Simulation summary

BaBrI (space group F$\bar{4}$3m), under 4 GPa pressure; DFT (PBE); atomic volume: 38.6 Å^3/atom
CrMoN$_{2}$ (chromium molybdenum nitride) (space group P$\bar{3}$m1), under biaxial strain of +1.5% in the (0001) plane; DFT (PBE) (remark: doubtful); atomic volume: 9.3 Å^3/atom
NbNiSi (niobium nickel silicide) (space group F$\bar{4}$3m); revTPSS; atomic volume: 14.8 Å^3/atom
intermetallic TiTa$_{2}$Co$_{9}$ (space group P4/mmm), under 5 GPa pressure; DFT (PBEsol); atomic volume: 11.1 Å^3/atom
Pt$_{2}$NiGe$_{2}$ (platinum nickel germanide) (space group Amm2), under 2.5 GPa pressure; DFT (PBEsol); atomic volume: 15.0 Å^3/atom
WPtTe4 (space group Cm); rev-vdW-DF2; atomic volume: 26.2 Å^3/atom
intermetallic MnFePtNi$_{9}$ (space group Amm2); DFT (PBEsol); atomic volume: 11.1 Å^3/atom
1T-TaSe2 (space group P-3m1), -4.5% biaxial strain in the (0001) plane; optB88-vdW; atomic volume: 21.1 Å^3/atom; vs measured: unstrained TaSe2 (P63/mmc): volume 21.75 Å³/atom (diffraction)
ordered Ba0.5Sr0.5HfO3 (space group #38), +1% biaxial strain in the (001) plane; DFT (LDA); atomic volume: 13.9 Å^3/atom
SnSi$_{4}$C$_{5}$ (space group I$\bar{4}$m2), under biaxial strain of -1.5% in the (100) plane; PET-OMAD-S (machine-learned potential); atomic volume: 11.1 Å^3/atom
Ba$_{2}$SnPbO$_{6}$ (barium tin lead oxide) (space group P4/mmm), under 4 GPa pressure; DFT (PBEsol); atomic volume: 14.5 Å^3/atom
rock-salt YN; PET-OMat-S+D3(BJ) (machine-learned potential); atomic volume: 14.4 Å^3/atom; vs measured: volume 14.50 Å³/atom (diffraction)